Simulation summary

We ran B3LYP on NaCl-type lanthanum phosphide (with r2SCAN cell and atomic positions) and found that its calculated lowest direct bandgap is 1.03 eV.
We ran rVV10 on mullite-type Bi2Ga4O9 and found that its bulk modulus B is 90 GPa. Experiment gives it a bulk modulus of 102 GPa (synchrotron powder XRD in diamond anvil cell).
We ran PBE0 on hexagonal lutetium manganite [P63cm, no. 185] and found that its G_iso is 83.6 GPa, its isotropic modulus of elasticity E is 217 GPa, its isotropic Poisson's ratio is 0.296, its elastic stiffness coefficient c11 is 244 GPa, its elastic stiffness coefficient c12 is 122 GPa and its elastic stiffness coefficient c13 is 132 GPa.
We ran rev-vdW-DF2 on K2Cd(CN)4 [Fd-3m] and found that its calculated lowest direct bandgap is 5.99 eV.
When Mn3O4 [I41/amd] is calculated with AM05 (remark: in its own antiferromagnetic order), the net magnetization is 0.00 Bohr magnetons per atom. In experiments on Mn3O4 (I41/amd), the saturation moment per atom is 0.267 μB (in a field of 10 kOe).
When KAg2SbS4 [I-42m, no. 121] is calculated with BLYP (remark: it relaxed far from the starting structure), the calculated lowest direct bandgap is 0.86 eV.
When defect chalcopyrite HgIn2Te4 [I-4, no. 82] is calculated with DFT (PBE), the E_form is -0.30 eV/atom.
We ran hybrid DFT (HSE06) on Na2O2 (sodium peroxide) [P-62m, no. 189] and found that its calculated band gap is 3.96 eV.
We ran SCAN on Mn3Al2Si3O12 [Ia-3d] and found that its cell volume per atom is 9.7 Å³/atom. When it is measured, the volume is 9.81 Å³/atom (348 K, diffraction).
We ran r²SCAN0 on scheelite-type barium molybdate and found that its static dielectric constant ε_0 is 9.0. Experimentally, it has a static permittivity of 9.3 (ceramic, microwave frequency).
We ran r²SCAN0 on hexagonal perovskite Ba5Nb4O15 and found that its cell length a is 5.778 Å and its c is 11.765 Å. In the lab, it shows a = 5.79, c = 11.75 Å (Ba5Ta4O15 type).
When perovskite gadolinium scandate is calculated with HSE06+D3 (remark: in its own antiferromagnetic order), the net magnetization is 0.00 Bohr magnetons per atom.
We ran DFT (PBEsol) on cubic sodium chlorate and found that its cell length a is 6.580 Å. When it is measured, a = 6.577 Å.
We ran revTPSS on VCl3 (vanadium(III) chloride) [R-3, no. 148] (remark: it relaxed far from the starting structure) and found that its cell length a is 6.139 Å and its c is 22.193 Å. Measurements on VCl3 (R-3) find a = 6.045, c = 17.45 Å (X-ray diffraction).
When zinc-blende ZnS [F-43m] is calculated with r²SCAN+rVV10, the cell volume per atom is 19.3 Å³/atom. As measured, it has a volume of 19.78 Å³/atom (diffraction).
When ZnB12O14(OH)10 [P21/c] is calculated with vdW-DF2, the cell length a is 11.801 Å, the b-axis lattice constant is 8.672 Å, the c is 8.862 Å and the unit cell parameter beta is 102.53 degrees.